We ran r²SCAN+rVV10 on antiperovskite Ba₃SnO and found that its formation energy is -1.67 eV per atom.

We ran r²SCAN on monoclinic Y₅Ru₂O₁₂ (space group No. 12) and found that its formation energy is -3.01 eV per atom.

When Sb2Te3 (R-3m) is measured, the formation enthalpy is -56.5 kJ/mol (rhombohedral, 298 K). When rhombohedral Sb₂Te₃ (space group No. 166) is calculated with rev-vdW-DF2, the formation energy is -0.12 eV per atom.

Experiment gives Zr5Al3 (I4/mcm) a formation enthalpy of -0.4975 eV/atom (Knudsen effusion). When tetragonal Zr₅Al₃ (space group No. 140) is calculated with PBEsol, the formation energy is -0.37 eV per atom.

When CaMgAlSiP (space group P3m1) is calculated with r²SCAN, the formation energy is -0.73 eV per atom.

When rhombohedral MgTi₂Ta₂N₅ (space group No. 166) is calculated with r²SCAN, the formation energy is -1.58 eV per atom.

We ran r²SCAN on CaIrP (space group P213) and found that its formation energy is -1.13 eV per atom.

As measured, GaSe (phase not stated) has a formation enthalpy of -38 kcal/mol (298 K). We ran vdW-DF-cx on trigonal GaSe (space group No. 164) and found that its formation energy is -0.54 eV per atom.

We ran r²SCAN+rVV10 on monoclinic HgBe₃F₆ (space group No. 8) and found that its formation energy is -3.12 eV per atom.

When triclinic K₃V₅O₁₄ (space group No. 2) is calculated with r²SCAN+rVV10, the formation energy is -2.53 eV per atom.

When orthorhombic MoTcSi (space group No. 62) is calculated with r²SCAN, the formation energy is -0.24 eV per atom.

We ran r²SCAN+rVV10 on tetragonal Ba₂SiP₄ (space group No. 122) and found that its formation energy is -0.97 eV per atom.